Al4 As3 N1 (space group Amm2), biaxially strained by +0.5% in the (001) plane by mBEEF => cell volume per atom 19.2 Å³/atom
Lu2 Mo1 O6 (space group I4̄2m) by PBEsol => cell volume per atom 13.3 Å³/atom
tetragonal rutile SnO₂, biaxially strained by -1.2% in the (100) plane by rigid-ion Morse (force field) => cell volume per atom 11.8 Å³/atom [measured: unstrained SnO2 (P42/mnm): volume = 11.97 Å³/atom (diffraction)]
Rh1 Sn1 Sr1 (space group P4/nmm) by SevenNet-l3i5 (machine-learned potential) => cell volume per atom 27.3 Å³/atom
Al2 Pd1 (space group Fm3̄m), biaxially strained by +2.4% in the (001) plane by LAK => cell volume per atom 17.9 Å³/atom
Ge5Sn (space group P21) by r²SCAN => cell volume per atom 22.5 Å³/atom
Au1 Zn1 Zr1 (space group P6₃/mmc) by r²SCAN => cell volume per atom 17.5 Å³/atom
B2 VRu by PBEsol => cell volume per atom 13.1 Å³/atom [measured: volume = 13.37 Å³/atom (diffraction)]
α-PtO₂ (space group P6₃mc), biaxially strained by +1% in the (0001) plane by rev-vdW-DF2 => cell volume per atom 12.0 Å³/atom
Nb3W3Mo3Mn2Fe (space group Imm2) by r²SCAN (remark: doubtful) => cell volume per atom 15.1 Å³/atom
ZrMo2Se8 (space group C2/m) by rVV10 => cell volume per atom 26.4 Å³/atom
Al2 Se1 Te3 Zn1 (space group P1), -2.25% uniaxial deformation along [001] by vdW-DF-C09 => cell volume per atom 28.5 Å³/atom
GaIn4AsN4 (space group Cm) by HSE06 => cell volume per atom 16.5 Å³/atom
S3 Se4 Sn7 (space group R3m) by HSE06 => cell volume per atom 26.0 Å³/atom
Ni1 Ru1 W2 (space group P4/mmm) by HSE06 => cell volume per atom 13.8 Å³/atom
Cu2Sb-type MnAlGe (space group P4/nmm), -1% uniaxial strain along [001] by r²SCAN => cell volume per atom 14.8 Å³/atom [measured: unstrained MnAlGe (P4/nmm): volume = 15.15 Å³/atom (diffraction)]
Ni2 Pd1 Sn4 (space group R3̄m) by HSE12 => cell volume per atom 18.8 Å³/atom
As1 Bi1 Ga2 (space group I4̄2d) by PET-OMAD-S (machine-learned potential) => cell volume per atom 26.8 Å³/atom
Cu3 Te2 (space group R32) by PBEsol => cell volume per atom 19.0 Å³/atom
MgCdSSe (space group Pmc21) by PET-MAD-S 1.6 (machine-learned potential) => cell volume per atom 25.7 Å³/atom
Ge1 La1 P1 Rh2 (space group I4mm) by BEEF-vdW => cell volume per atom 18.0 Å³/atom
LuTaN2O (space group Pmc21) by PBEsol => cell volume per atom 12.2 Å³/atom
TaNb3C2N2 (space group P-6m2) by PET-OMat-S (machine-learned potential) => cell volume per atom 11.1 Å³/atom
In1 Si1 Sr1 Zn2 (space group C2) by MACE-MPA-0 (machine-learned potential) => cell volume per atom 21.9 Å³/atom
ordered Mg₀.₂₅Cd₀.₂₅Zn₀.₅Se₀.₅S₀.₅ (space group C2), biaxially strained by -0.75% in the (001) plane by LDA => cell volume per atom 22.6 Å³/atom
Ba2 Ru1 S6 Sr1 (space group R3̄) by PBEsol (remark: not the ground state) => cell volume per atom 24.9 Å³/atom
Al3As2Sb (space group P31m) by r²SCAN => cell volume per atom 24.9 Å³/atom
Al5 As1 Ga1 P5 (space group Cm), biaxially strained by +2% in the (001) plane by r²SCAN => cell volume per atom 21.5 Å³/atom
Br1 Cl3 K1 Pd1 Rb1 (space group Pm) by HSE06 => cell volume per atom 33.3 Å³/atom
Cd2 Rb2 Sn1 Te4 (space group C2/m) by HSE06 => cell volume per atom 37.1 Å³/atom
Hf1 Ir1 Rh1 Sn1 (space group F4̄3m) by HSE06 => cell volume per atom 16.9 Å³/atom
F3 Li3 O3 W1 (space group R3) by HSE06 => cell volume per atom 10.4 Å³/atom